DFT results

- LiS$_2$Y (I4$_1$/amd): B1WC theoretical direct gap E$_g$,dir 2.913 eV
- HfO$_3$Ra (Pm-3m): r2SCAN theoretical direct gap E$_g$,dir 4.241 eV
- CdI$_6$Sr$_2$ (C2/m): DSH theoretical direct gap E$_g$,dir 4.426 eV
- Bi$_2$CsRbS$_4$ (C2), +2.4% shear strain between [100] and [010]: HSE06 theoretical direct gap E$_g$,dir 2.765 eV, strain energy E$_s$ 0.402 meV atom⁻¹, shear component of the stress tensor 0.144 GPa
- AgScTe$_2$ (P3m1): TPSSh theoretical direct gap E$_g$,dir 1.633 eV
- KSbSn (P3m1): TM theoretical direct gap E$_g$,dir 0.552 eV
- LiNa$_2$Se$_3$ (Cm): GW (G0W0 from HSE06) theoretical direct gap E$_g$,dir 3.012 eV
- AlN$_2$Sc (C2/m), +1% uniaxial strain along [100]: LDA theoretical direct gap E$_g$,dir 1.516 eV
- MgS$_2$Zn (I-42d), +2% uniaxial strain along [110]: HSE06 theoretical direct gap E$_g$,dir 3.806 eV, strain energy E$_s$ 1.819 meV atom⁻¹, axial stress under uniaxial loading (tensile positive) 1.361 GPa
- Ga$_2$PbS$_2$Se$_2$ (Cccm): r2SCAN theoretical direct gap E$_g$,dir 2.651 eV
- Mg$_2$Pb$_2$S$_5$Sn (R3m): HSE06 theoretical direct gap E$_g$,dir 1.169 eV
- Li3AgCl4 (R3m): GW (G0W0 from HSE06) theoretical direct gap E$_g$,dir 5.545 eV
- AgGa$_2$LiS$_4$ (I-42m), -1.2% biaxial strain in the (001) plane: GW (G0W0 from r²SCAN) theoretical direct gap E$_g$,dir 3.017 eV
- Hf$_2$N$_2$Te (Immm): PBEsol theoretical direct gap E$_g$,dir 0.819 eV
- SnSi3 (Pmmn), -1.5% biaxial strain in the (010) plane: B1WC theoretical direct gap E$_g$,dir 0.942 eV, strain energy E$_s$ 6.019 meV atom⁻¹, average in-plane stress (σ$_{xx}$ + σ$_{yy}$)/2 (tensile > 0) -2.699 GPa
- BaPb$_2$S$_3$ (P-3m1): HLE17 theoretical direct gap E$_g$,dir 2.088 eV
- O$_4$ScTa (I-4m2), -2.25% uniaxial strain along [001]: r2SCAN theoretical direct gap E$_g$,dir 3.505 eV
- Ba$_3$CaTe$_4$ (Cmmm): r²SCAN0 theoretical direct gap E$_g$,dir 3.162 eV
- ClI$_3$Ti (P6$_3$mc): LDA theoretical direct gap E$_g$,dir 1.576 eV
- AlAsInSb (Pmm2), -3.6% biaxial strain in the (100) plane: GW (G0W0 from HSE06) theoretical direct gap E$_g$,dir 1.177 eV
- CaO, +0.8% uniaxial strain along [110]: TPSSh theoretical direct gap E$_g$,dir 5.072 eV; vs observed: unstrained CaO (NaCl type, Fm-3m): smallest direct gap 6.88 eV (single crystal, 2 K, direct gap at X point)
- TlHSe (I4mm), on the lattice of CsHSe: TM theoretical direct gap E$_g$,dir 1.877 eV
- GeSi$_2$ (I-4m2): HSE06 theoretical direct gap E$_g$,dir 1.190 eV
- Be$_2$MgSe$_5$Zn$_2$ (R3m), on the lattice of MgBe2Zn2S5: HSE06 theoretical direct gap E$_g$,dir 3.821 eV
- GeS$_4$Sc$_2$ (C2/m): revPBE0 theoretical direct gap E$_g$,dir 2.284 eV
- GeO$_4$Si (I4$_1$md): PBE0 theoretical direct gap E$_g$,dir 6.008 eV
- BeBrCl$_2$Cs (Cc), -1.2% uniaxial strain along [100]: r²SCANh theoretical direct gap E$_g$,dir 6.539 eV
- HfO$_3$Sr (Cmcm), +1% biaxial strain in the (001) plane: GLLB-SC theoretical direct gap E$_g$,dir 7.138 eV; vs observed: HfO3Sr (Pnma): band gap 6.1 eV (film, spectroscopic ellipsometry)
- Ag$_4$Cl$_5$Na (I4/mmm), +1.5% uniaxial strain along [001], other dimensions held: HSE06 theoretical direct gap E$_g$,dir 3.921 eV, strain energy E$_s$ 0.771 meV atom⁻¹, axial stress under uniaxial loading (tensile positive) 0.725 GPa
- Cs2ThBr5I (I4mm): HSE06 theoretical direct gap E$_g$,dir 4.857 eV
- AgBa$_2$O$_6$P (I4/m): HSE06 theoretical direct gap E$_g$,dir 1.434 eV
- Cl$_6$Rb$_2$Zr (P-3m1): HSE06 theoretical direct gap E$_g$,dir 4.902 eV